GGA-PBEsol gives Fe₃Ta₂Zr [P4/mmm, No. 123] a lowest optical-branch frequency at the BZ center (negative for an imaginary mode) of 69.21 1/cm. r2SCAN+SOC predicts that La₂Pt₄Si₃Ta [P4̄m2, No. 115] has a cell volume per atom of 18.9 Å³/atom. r²SCAN predicts that FeTi2Si2 [P4/mbm] (+1% biaxial strain in the (100) plane) has a calculated band gap of 0.00 eV. r²SCAN gives CrPt₁₂Zn₃ [P4/mmm, No. 123] (-0.5% biaxial strain in the (001) plane) a cell parameter a of 3.876 Å, a lattice parameter c of 15.66 Å, a ρ of 18.27 g/cc, a mean nearest-neighbour distance of 2.739 Å, a minimum first-shell distance around Zn of 2.737 Å and a maximum distance from Zn to its first-shell neighbors of 2.786 Å. PET-OMAD-S (machine-learned potential) gives AgAs₂Cs₄Cu [C2/m, No. 12] an E_f of -0.33 eV atom⁻¹. mBEEF gives Ag₄Ba₂InSi₃ [P4̄m2, No. 115] an E_f of -0.19 eV atom⁻¹. MACE-MPA-0 (machine-learned potential) predicts that ordered Cd₀.₂Zn₀.₈O [I4/mmm, No. 139] has an isotropic shear modulus μ (Hill approximation) of 53.44 GPa, a VRH Young's modulus of 143.8 GPa, an elastic modulus C11 of 224.5 GPa, an elastic modulus C12 of 98.82 GPa, an elastic modulus C13 of 131.5 GPa and an elastic modulus C33 of 228.5 GPa. MS-PBEl gives BaTi2AlO6 [Cm] a largest single-site spin moment (m_max) of 0.813 μB. HSE06 gives 87R-SiC [R3m] (+1.6% biaxial strain in the (0001) plane) a cell volume per atom of 10.6 Å³/atom. Experiment gives unstrained SiC (R3m) a volume of 10.35 Å³/atom (diffraction). GGA-PBEsol gives AgAuMn [I4mm, No. 107] a DOS within ~0.2 eV of EF of 0.320 states/eV per atom, an average band velocity magnitude at EF of 7.555 10⁵ m/s, a spin polarization ratio near the Fermi energy of -7.63 %, an elastic modulus C11 of 140.4 GPa, an elastic modulus C12 of 140.9 GPa and an elastic modulus C13 of 113.9 GPa. rev-vdW-DF2 predicts that Li₂PdSe₂ [Cmc2₁, No. 36] (remark: doubtful: it includes the strain energy of another functional's geometry) has an E_f of -0.84 eV atom⁻¹. HSE06 gives Pb₇S₅Se₂ [R3̄m, No. 166] (remark: doubtful: it includes the strain energy of another functional's geometry) an E_f of -0.57 eV atom⁻¹. HSE06 gives Au₂InS₄Sc [P222₁, No. 17] a calculated band gap of 2.03 eV. N12 predicts that Co₃Sc₂Zr [P4/mmm, No. 123] (remark: doubtful: it includes the strain energy of another functional's geometry) has an E_f of -0.37 eV atom⁻¹. GGA-PBEsol gives Zn2Al2N2SO [Pm] (on the lattice of Zn2Ga2N2SO) an electron effective mass m* of 0.23 m_0. PET-OMAD-S (machine-learned potential) gives Ag₆BiPS₆ [R3, No. 146] an E_f of -0.12 eV atom⁻¹.